Calculated properties

| Formula | Space group | System | lab value | Functional | Remark | Theoretical energy gap [eV] |
|---|---|---|---|---|---|---|
| wurtzite aluminum antimonide | - | +2.4% equibiaxial strain in (0001), other strain components zero | unstrained AlSb (zincblende, F-43m): band gap 1.58 eV (300 K) | GW (G₀W₀@LDA) | - | 0.90 |
| LuGa2AlO6 | No. 8 | ε_biax = +1.5% in the (001) plane | - | HSE06@PBE | - | 4.14 |
| AuCuO | No. 67 | - | - | PBE | - | 0.00 |
| Ba2LuNbO6 | Fm-3m | - | - | PBE | - | 2.98 |
| W2SSe3 | - | sheet, +2% uniaxial strain in its plane, at right angles to a shortest lattice vector | - | GFN1-xTB (tight binding) | - | 1.94 |
| SnGeSi4 | P3m1 | - | - | HSE06 | - | 0.71 |
| ZrSi2N4 | No. 11 | - | - | GFN1-xTB (tight binding) | - | 1.26 |
| CuGe3Te4 | Cmmm | +0.8% uniaxial strain along [001] | - | PBE | - | 0.00 |
| Hg3AsSe4I | No. 186 | +2.25% [1-100]/[11-20] shear strain | Hg3AsSe4I (P63mc): optical gap 2.13 eV (taken as an indirect gap, at an unstated temperature, from a Tauc plot of absorption, on a single crystal) | HSE06@PBE | - | 1.86 |
| SnZn4S3Se2 | No. 160 | - | - | PBEsol | doubtful: the gap is so narrow that the bands may be crossed or inverted | 0.02 |
| HfNbTi2O8 | No. 12 | - | - | PBEsol | - | 0.00 |
| ordered Mg0.5Zn0.5WO4 | No. 3 | - | - | HSE06@PBE | - | 4.96 |
| ordered Hg0.375Zn0.625Se | No. 6 | ε_biax = +2% in the (001) plane | - | HSE06 | - | 0.88 |
| Mg2CdZnS4 | Pm | - | - | SCAN | - | 2.59 |
| H2O (water) | No. 102 | - | H2O (ice, P63/mmc): optical gap 7.4 eV (ultraviolet absorption edge) | rev-vdW-DF2 | - | 5.46 |
| R-niobium(V) oxide | - | uniaxial strain ∥ [100]: +2% | unstrained Nb2O5 (phase not stated): band gap 3.4 eV (approximate) | rSCAN | - | 2.56 |
| PdNi3GeSi3 | No. 6 | ε_biax = +2% in the (100) plane | - | r2SCAN | - | 0.00 |
| BaPbTi2O6 | No. 123 | constrained to the SrPbTi2O6 lattice | - | GLLB-SC | - | 3.47 |
| CuBiAsCl | P3m1 | - | - | HSEsol | - | 1.28 |
| Ruddlesden-Popper Ba3Zr2S7 | No. 139 | - | Ba3Zr2S7 (P42/mnm): band gap 1.28 eV (single crystal, 295 K, photoluminescence peak) | r2SCAN | - | 0.74 |
| Cs2NaScF6 | Fm-3m | - | - | HSE06 | - | 9.53 |
| Hf3W3C5 | No. 8 | - | - | vdW-DF2 | - | 0.00 |
| Zn3As2 | P42/nmc | - | Zn3As2 (I41/acd): band gap 1.0 eV | PBEsol | - | 0.00 |
| NiMoSi | No. 189 | P = 3 GPa | - | optB88-vdW | - | 0.00 |